Crystal, Symmetry, Case, Functional, Result, expt.
sillimanite (Al2SiO5), -, -, DFT-PBEsol, cell parameter a 7.694 Å; b 5.790 Å; c-axis length 7.518 Å; crystal density 3.214 g/cc; average distance from each atom to its closest neighbor 1.685 Å; minimum first-shell coordination distance d_min of Si 1.588 Å, "a = 7.681, b = 5.777, c = 7.488 Å (298 K, diffraction, on the paper's own axes), density 3.2 g/cm³ (sillimanite, specific gravity)"
ordered Al0.75In0.25P, P-43m, "chemically ordered, P-42m", DFT-PBE, cell parameter a 5.612 Å; crystal density 3.004 g/cc; average distance from each atom to its closest neighbor 2.414 Å, -
YRe2FeO8, P2/c, -, PBE+U, cell parameter a 5.281 Å; b 5.639 Å; c-axis length 10.72 Å; angle β between the conventional lattice vectors a and c 112.7 deg, -
FeB-type TiSi, Pnma, -, DFT-PBE, cell parameter a 6.530 Å; b 3.648 Å; c-axis length 5.007 Å; crystal density 4.230 g/cc; average distance from each atom to its closest neighbor 2.487 Å; minimum first-shell coordination distance d_min of Si 2.406 Å, "a = 6.55, b = 3.64, c = 4.99 Å (published cell of synthetic TiSi, on the paper's own axes), density 4.21 g/cm³ (X-ray)"
TlBiS2, R-3m, at 2 GPa, DFT-r2SCAN, cell parameter a 4.073 Å; c-axis length 21.91 Å; crystal density 7.557 g/cc; average distance from each atom to its closest neighbor 2.905 Å; minimum first-shell coordination distance d_min of S 2.826 Å; longest S bond length in the first coordination shell 3.143 Å, "TlBiS2 (rhombohedral, R-3m) at ambient pressure: a = 4.15 Å"
SrSnTi2Se6, P4/mmm, external pressure of 6 GPa, DFT-PBE, cell parameter a 4.874 Å; c-axis length 9.748 Å; crystal density 5.563 g/cc; average distance from each atom to its closest neighbor 2.634 Å; minimum first-shell coordination distance d_min of Sr 3.447 Å; longest Sr bond length in the first coordination shell 3.492 Å, -
ordered Sr0.5Ca0.5O, R-3m, uniaxial strain ∥ [0001]: +2.4%, DFT-PBE, cell parameter a 3.526 Å; c-axis length 17.82 Å; crystal density 4.146 g/cc; average distance from each atom to its closest neighbor 2.497 Å; minimum first-shell coordination distance d_min of Ca 2.473 Å; longest Ca bond length in the first coordination shell 2.473 Å, -
Ca2TiCrO6, P4/mmm, external pressure of 8 GPa, DFT-PBE, cell parameter a 3.778 Å; c-axis length 7.582 Å; crystal density 4.235 g/cc; average distance from each atom to its closest neighbor 2.036 Å; minimum first-shell coordination distance d_min of Cr 1.867 Å; longest Cr bond length in the first coordination shell 1.889 Å, -
Fe8CuNi3, P-3m1, -, DFT-PBEsol, cell parameter a 2.488 Å; c-axis length 24.93 Å; crystal density 8.528 g/cc; average distance from each atom to its closest neighbor 2.487 Å; minimum first-shell coordination distance d_min of Ni 2.485 Å; longest Ni bond length in the first coordination shell 2.489 Å, -
Ti2NbAlC2, P3m1, -, DFT-PBE, cell parameter a 3.108 Å; c-axis length 18.71 Å; crystal density 5.086 g/cc; average distance from each atom to its closest neighbor 2.252 Å; minimum first-shell coordination distance d_min of Al 2.876 Å; longest Al bond length in the first coordination shell 3.108 Å, -
luzonite-type Al0.25Ga0.75As, -, -, DFT-PBE, cell parameter a 5.759 Å; crystal density 4.658 g/cc; average distance from each atom to its closest neighbor 2.488 Å, -
Fe3Co3PtNi5, Pm, uniaxial strain ∥ [001]: -2.4%, DFT-PBEsol, cell parameter a 4.990 Å; b 3.564 Å; c-axis length 7.702 Å; crystal density 10.53 g/cc; average distance from each atom to its closest neighbor 2.409 Å; minimum first-shell coordination distance d_min of Co 2.384 Å, -
K2Hf4Cr2O13, C2/m, -, PBE+U, cell parameter a 15.80 Å; b 4.001 Å; c-axis length 9.617 Å; angle β between the conventional lattice vectors a and c 97.40 deg, -
Ta2O5, Pmm2, -, DFT-PBE, cell parameter a 3.864 Å; b 7.411 Å; c-axis length 6.229 Å; crystal density 8.227 g/cc; average distance from each atom to its closest neighbor 1.948 Å; shortest distance between tantalum and a neighbouring atom 1.929 Å, Ta2O5 (phase not stated): density 8.2 g/cm³ (printed as specific gravity)
Fe7Ni, C2/m, -, DFT-PBE, cell parameter a 4.948 Å; b 16.20 Å; c-axis length 2.468 Å; crystal density 8.004 g/cc; average distance from each atom to its closest neighbor 2.465 Å; angle β between the conventional lattice vectors a and c 109.5 deg, -
ordered Co2Hf0.5Zr0.5Si2, C2/m, (010) in-plane biaxial strain of +2%, DFT-r2SCAN, cell parameter a 10.48 Å; b 3.654 Å; c-axis length 7.566 Å; crystal density 7.597 g/cc; average distance from each atom to its closest neighbor 2.359 Å; minimum first-shell coordination distance d_min of Zr 2.889 Å, -
Pb2SnTiO6, P4mm, -, DFT-PBE, cell parameter a 5.668 Å; c-axis length 4.307 Å; crystal density 8.124 g/cc; average distance from each atom to its closest neighbor 2.065 Å; minimum first-shell coordination distance d_min of Pb 2.554 Å; longest Pb bond length in the first coordination shell 2.891 Å, -
ordered Ti0.5Hf0.5WSi2, Pmm2, (001) in-plane biaxial strain of +1.2%, DFT (LDA), cell parameter a 3.004 Å; b 8.010 Å; c-axis length 5.060 Å; crystal density 9.632 g/cc; average distance from each atom to its closest neighbor 2.585 Å; minimum first-shell coordination distance d_min of Hf 2.717 Å, -
WP, P-6m2, -1% uniaxial strain along [11-20], DFT-PBE, cell parameter a 3.246 Å; c-axis length 3.221 Å; crystal density 12.22 g/cc; average distance from each atom to its closest neighbor 2.465 Å; minimum first-shell coordination distance d_min of W 2.465 Å; longest W bond length in the first coordination shell 2.470 Å, unstrained WP (Pnma): density 12.4 g/cm³
SmNi9In2, P4/mbm, -, DFT-PBE, cell parameter a 8.245 Å; c-axis length 4.855 Å, "a = 8.236, c = 4.83 Å (YNi9In2 type)"
ZrPtS4, -, "sheet, -1% uniaxial strain in its plane, at right angles to a shortest lattice vector", DFT-PBEsol, cell parameter a 3.591 Å; b 5.758 Å; average distance from each atom to its closest neighbor 2.434 Å; height difference Δz between the highest and lowest atoms 3.019 Å; minimum first-shell coordination distance d_min of Zr 2.544 Å; longest Zr bond length in the first coordination shell 2.548 Å, -
cubic K3Sb, -, -, DFT-PBEsol, cell parameter a 8.370 Å; crystal density 2.708 g/cc; average distance from each atom to its closest neighbor 3.624 Å; minimum first-shell coordination distance d_min of Sb 3.624 Å; longest Sb bond length in the first coordination shell 3.624 Å, "a = 8.49 Å, density 2.59 g/cm³ (cubic, X-ray density)"
ordered In0.5Al0.125Ga0.375P0.75As0.25, Pm, (001) in-plane biaxial strain of -1.6%, DFT-PBE, cell parameter a 6.965 Å; b 4.023 Å; c-axis length 13.75 Å; crystal density 4.510 g/cc; average distance from each atom to its closest neighbor 2.454 Å; minimum first-shell coordination distance d_min of Ga 2.378 Å, -
Ta3VSe10, Cm, -, DFT-PBEsol, cell parameter a 12.30 Å; b 6.588 Å; c-axis length 10.94 Å; crystal density 5.835 g/cc; average distance from each atom to its closest neighbor 2.394 Å; angle β between the conventional lattice vectors a and c 117.3 deg, -